We ran PET-OMAD-S (machine-learned potential) on Hf4C2AsSe in P-6m2 and found that its formation energy is -1.17 eV per atom.

We ran rev-vdW-DF2 on PbSn4SeTe4 in I4/mmm (remark: doubtful: it includes the strain energy of another functional's geometry) and found that its formation energy is -0.36 eV per atom.

When In3Al2Sb5 in R3m is calculated with optB86b-vdW (remark: doubtful: it includes the strain energy of another functional's geometry), the formation energy is -0.08 eV per atom.

When Ba2Ca7 in P-31m is calculated with OFR2 (remark: doubtful: it includes the strain energy of another functional's geometry), the formation energy is 0.04 eV per atom.

We ran rVV10 on B2TeSeS2 in P-1 and found that its formation energy is -0.18 eV per atom.

When Nb2Te3Se3 in Pm is calculated with rev-vdW-DF2, the formation energy is -0.48 eV per atom.

When TiCoAs in Pnma is calculated with SevenNet-l3i5 (machine-learned potential), the formation energy is -0.82 eV per atom.

When Cs2AgIrCl6 in Fm-3m is calculated with mBEEF (remark: doubtful: it includes the strain energy of another functional's geometry), the formation energy is -1.28 eV per atom.

We ran HSE06 on Mo4As5P in Cm and found that its formation energy is -0.38 eV per atom.

When Hf2Ti2N3 in C2/m is calculated with PBEsol, the formation energy is -1.74 eV per atom.

When ZrSnPtSe5S in Cm is calculated with rev-vdW-DF2, the formation energy is -0.70 eV per atom.

We ran LDA on SrGe2Br6 in C2/m (remark: doubtful: it includes the strain energy of another functional's geometry) and found that its formation energy is -1.35 eV per atom.

We ran r²SCAN+rVV10 on ZnWO4 (zinc tungsten oxide) in P21/c and found that its formation energy is -2.08 eV per atom. Experimentally, ZnWO4 (P2/c) has a formation enthalpy of -1231 kJ/mol (298 K, Kubaschewski's thermochemical tables).

When YLu3Si4 in Cm is calculated with BLYP (remark: doubtful: it includes the strain energy of another functional's geometry), the formation energy is -0.65 eV per atom.

We ran r²SCAN+D3(BJ) on MgAuSb in F-43m and found that its formation energy is -0.48 eV per atom.

When Ba6Ni5O15 in R32 is calculated with HSE06 (remark: doubtful: it includes the strain energy of another functional's geometry), the formation energy is -1.89 eV per atom.

When Al2SiSe in I-42d is calculated with PBEsol, the formation energy is -0.26 eV per atom.

When In5AsSb4 in Cm is calculated with MACE-MPA-0+D3(BJ) (machine-learned potential), the formation energy is -0.06 eV per atom.

When ZrNi2Si2 in I4/mmm is calculated with SevenNet-l3i5 (machine-learned potential), the formation energy is -0.83 eV per atom.

When Ir8Co in I4/mmm is calculated with MACE-MPA-0 (machine-learned potential), the formation energy is 0.01 eV per atom.

When Nb2Ir2In in P4/mbm is calculated with PBEsol, the formation energy is -0.39 eV per atom.

We ran PET-OMat-S (machine-learned potential) on Zn4InPbSi2As8 in Amm2 and found that its formation energy is -0.13 eV per atom.

We ran HSE06 on NbRuGe in P-6m2 (remark: doubtful: it includes the strain energy of another functional's geometry) and found that its formation energy is -0.53 eV per atom.

We ran r2SCAN on YSi2TaO8 in I-4m2 (remark: doubtful: it includes the strain energy of another functional's geometry) and found that its formation energy is -3.18 eV per atom.

When In5GaSe3S3 in Cm is calculated with r²SCAN+D3(BJ), the formation energy is -0.70 eV per atom.

When Sc2ZrCoCu2Al3 in Amm2 is calculated with r²SCAN+rVV10, the formation energy is -0.48 eV per atom.

When YScPd4Sn2 in R-3m is calculated with r2SCAN, the formation energy is -0.90 eV per atom.

We ran r2SCAN on Zr3Au in P4/mmm and found that its formation energy is -0.33 eV per atom.

When Sn2GeSi in Ama2 is calculated with PET-OMat-S (machine-learned potential), the formation energy is 0.14 eV per atom.

We ran PBEsol on BaScAuS3 in P21/m and found that its formation energy is -1.56 eV per atom.

We ran LAK on Ca2ZnNAs in P4/mmm (remark: doubtful: it includes the strain energy of another functional's geometry) and found that its formation energy is -0.88 eV per atom.

We ran PBEsol on Zn5In2Te6Se2 in Cm and found that its formation energy is -0.40 eV per atom.